Computed values

| crystal | space group | system | theory | ionization energy [eV] | observed |
|---|---|---|---|---|---|
| MgHg₄Se₅ | I4̄m2 | (100) facet, thickness t = 8.7 Å | r²SCAN | 5.7 | - |
| Cs₂SiH₆ | Fm3̄m | (110) facet, thickness t = 8.9 Å | GGA-PBEsol | 4.3 | - |
| FrScSe₂ | P6₃/mmc | (112̄0) facet, thickness t = 8.0 Å | HSE | 4.5 | - |
| CsBrF₆ (cesium hexafluorobromate(V)) | R3̄m | (112̄0) facet, thickness t = 5.8 Å | r2SCAN-L | 8.0 | - |
| ScSbSeTe₂ | C2/m | nanosheet, number of layers: 1 | MS1 | 5.3 | - |
| SrGe2I6 | - | sheet | LDA | 6.2 | - |
| TiO2 | Pnma | (001) surface, 18.1 Å film | WC | 6.6 | TiO2 (P42/mnm): ionisation energy = 7.36 eV (single crystal, (001) face, photoelectron spectroscopy) |
| α-YSF | P4/nmm | (100) surface, 20.5 Å film | GGA-PBEsol | 5.5 | - |
| InGaAlP3 | Cc | (010) surface, 5.9 Å film | LDA | 5.5 | - |
| In₃Ga₂P₂As₃ | Cm | (010) facet, thickness t = 8.2 Å | r²SCAN | 5.3 | - |
| Ba₂OsH₆ | Fm3̄m | (111) facet, thickness t = 13.8 Å | N12-SX | 3.0 | - |
| Cu2CdSiSe3Te | Cm | (010) surface, 8.2 Å film | rev-vdW-DF2 | 5.5 | - |